DFT results

formula; space group; case; method; remark; result; experiment
r-BN; R3m; sheet, 4 layers; MS2; -; mean electron mass 0.48 m_e; -
InAl2BP4; Pm; -; HSE06@PBE; -; computed band gap 1.32 eV; -
Cd2MgS2Se; P3m1, No. 156; point defect P_S (site 4 of 4), 25% P substitution; WC; -; "computed widest gap near the Fermi level 0.516 eV; computed gap between filled and empty levels 0.000 eV"; -
HfZrPbSrO6; I-4, No. 82; -; optB88-vdW; doubtful; hole mass (harmonic mean over directions) 1.775 m_e; -
InBiSe3; R3m, No. 160; nanosheet, 1-layer; HSE06@PBE; doubtful; ionization energy 6.54 eV; -
BiLi5; R32, No. 155; point defect V_Bi^{×}, 24-atom simulation cell; GGA-PBE; -; "mean outward shift of the defect site's first shell of neighbours -0.015 Å; largest shift of a host atom 0.062 Å"; -
SiSn(11-20) slab; P6_3mc, No. 186; 8.5 Å layer with hydrogen surface passivation; r²SCAN; -; surface energy relative to the bulk and H2 molecules 0.307 J/m²; -
InCu2AlO4(11-20) slab; P-3m1, No. 164; film 6.2 angstroms in thickness; r²SCAN; -; surface energy 0.84 J/m2; -
3R-MoSe2; R3m; sheet, 4 layers; PBE+D3(BJ); doubtful; electron affinity 4.16 eV; -
GaInN2; P3m1, No. 156; point defect Zn_Ga, 1 of 9 replaced; GGA-PBE; -; "lattice constant a 3.398 Å; lattice constant c 5.571 Å; mean distance from the doped site to its 4 nearest neighbours 2.101 Å; change in volume per atom 0.187 %"; -
Th3Ge2(101) slab; P4/mbm, No. 127; film 5.5 angstroms in thickness; r²SCAN; -; surface energy 1.52 J/m2; -
tistarite (Ti2O3); -; (0001) facet, film 9.3 angstroms in thickness; SevenNet-0 (machine-learned potential); -; surface energy 1.12 J/m2; -
GdCo4Ni; Cmmm; -; WC; -; net moment 2.13 μB/atom; -
Ta2Nb2BC; P-3m1; -; PET-OMAD-S (machine-learned potential); -; "shear modulus (Hill average) 80.66 GPa; Young's modulus (Hill average) 212.9 GPa; elastic constant C11 359.4 GPa; elastic constant C12 111.0 GPa; elastic constant C13 119.3 GPa; elastic constant C33 354.5 GPa"; -
GeSi3; P3m1, No. 156; biaxially strained by -1.5% in the (0001) plane; GGA-PBE; doubtful; "computed widest gap near the Fermi level 0.428 eV; computed gap between filled and empty levels 0.428 eV"; -
MoWN2(11-20) slab; P-6m2, No. 187; film 8.5 angstroms in thickness; GGA-PBE; -; computed band gap 0.00 eV; -
antifluorite Be2B(110) slab; Fm-3m, No. 225; film 9.7 angstroms in thickness; GGA-PBE; -; density of states within about 0.2 eV of the Fermi level 0.258 states/eV per atom; -
rutile SnO2(100) slab; P4_2/mnm, No. 136; film 12.1 angstroms in thickness; HSE06@PBE; -; ionization energy 9.35 eV; SnO2 (rutile, P42/mnm): ionisation energy = 8.5 eV
Ga2Ta3; P4/mbm, No. 127; -; GGA-PBEsol; -; density of states within about 0.2 eV of the Fermi level 0.316 states/eV per atom; -
CoMnSeTe(11-20) slab; P3m1, No. 156; film 8.0 angstroms in thickness; LDA; doubtful; "density of states within about 0.2 eV of the Fermi level 0.938 states/eV per atom; spin polarisation near the Fermi level -3.59 %; largest spin moment on one atom 3.934 μB"; -
Hf2AlRbS6; P4/mmm, No. 123; -; LDA; -; volume 24.0 Å³/atom; -
Ti2SeS; Imm2, No. 44; -; rev-vdW-DF2; -; density of states within about 0.2 eV of the Fermi level 0.194 states/eV per atom; -
Sc4YN5; I4/m, No. 87; point defect V_Y^{×}, supercell size: 40 atoms, reference: pure elements; MACE-MPA-0 (machine-learned potential); -; defect formation energy 7.27 eV; -
rutile-type SiO2(110) slab; -; film 14.8 angstroms in thickness; GGA-PBE; -; computed band gap 3.90 eV; bulk SiO2 (P42/mnm): optical gap = 8.75 eV (single crystal, 290 K, optical absorption threshold)